DFT results

* BaFH (Pnma, No. 62): DD-RSH-CAM with spin-orbit coupling calculated excess of the least direct gap over the band gap by DD-RSH-CAM 0.23 eV
* BaCaSb (I4/mmm): PBE volume 37.9 Å³ per atom
* CsInO6Zr2 (P-31m, No. 162): HSE06 calculated least direct gap 5.57 eV
* CuGd2O4 (I4/mmm, No. 139): HSE06 band gap by HSE06 2.49 eV [lab value: band gap = 1.41 eV (powder, diffuse reflectance)]
* AcIrGaSn2 (I4mm), (112) surface: RPBE adsorption energy of CH3 by RPBE 0.71 eV
* Be-doped GaP (10^19.3 cm⁻³) grown at 1000 °C with an anion share of 0.5: VASP (PBEsol with hybrid band edges) log10 of the holes per cm³ 19.23, acceptor level 0.0392 eV, log10 of the solubility per cm³ 19.92, supersaturation -0.150 eV
* BK3P2 (Immm, No. 71): r²SCAN+rVV10 bulk modulus 21 GPa
* SrNi2 (Fd-3m): r2SCAN net magnetic moment 0.08 μB per atom
* Ac2AuSi (Amm2, No. 38): r2SCAN volume 30.3 Å³ per atom
* KSbO2 (C2/c): r2SCAN volume 18.8 Å³ per atom
* IrRa2(111) (Fm-3m, No. 225): r²SCAN+rVV10 work function 2.22 eV
* Al2Ga3Ge3Te4 (Pmn21, No. 31): r²SCAN+rVV10 net magnetic moment 0.00 μB per atom
* NiSc2 (P-62m, No. 189): r2SCAN density 4.38 g/cm³, energy above competing phases 43 meV/atom, cohesive energy 4.53 eV/atom, states at Fermi level 1.13 per eV per atom
* ZrGe2N4 (P-3m1): r²SCAN+rVV10 density 5.79 g/cm³, energy above competing phases 97 meV/atom, cohesive energy 5.43 eV/atom
* GaSb, doped with 10^20.62 cm⁻³ Zn and 10^20.3 cm⁻³ Te, grown at 700 °C with anion share 0.9: our DFT code (r²SCAN) log10 of the holes per cm³ 20.34, log10 of the compensating charge per cm³ 19.44, log10 of the solubility per cm³ 20.93, supersaturation -0.0160 eV
* CuO4Re (I-4, No. 82): DD-r²SCANH with spin-orbit coupling excess of the least direct gap over the band gap by DD-r2SCANH 0.00 eV
* ClMoNa3O4 (P4/nmm, No. 129): r²SCAN+U formation energy -2.14 eV per atom
* FeLa2LiO6 (C2/m, No. 12): r²SCAN+U largest atomic moment 2.65 μB, magnetisation 0.00 T, lead of parallel spins over the best other order -9.2 meV per magnetic atom
* 0.95 µm of GaInP2, doped to 3e16 cm⁻³: band-to-band tunnelling in the simulated diode, from HSE06-matched PBE bands log10 of the tunnelling current at breakdown -16.3 A/cm²
* MoS2–WS2 alloy (25% WS2) doped with Ta to 10^18.5 cm⁻³, grown at 1100 °C, anion share 0.6 and a hydrogen partial pressure of 10^−4 bar, with a post-growth anneal at 675 °C: our DFT code (r²SCAN) (remark: hydrogen from H2 or its compound with the anion, whichever gives it the lower chemical potential; in holes, at the solubility limit) log10 of the doping limit per cm³ 20.86
* Al2CdTe4 (I-42m, No. 121): r2SCAN formation energy -0.57 eV per atom
* BiF8Tl (P-1, No. 2): r²SCAN+rVV10 net magnetic moment 0.00 μB per atom
* H2KO4V (Fdd2, No. 43), compare: mixture: PBEsol band gap in PBEsol 3.63 eV
* Ge grown at 900 °C and doped with Ga to 10^20.6 cm⁻³: our DFT code (r²SCAN) (remark: an upper limit) log10 of the compensating charge per cm³ 12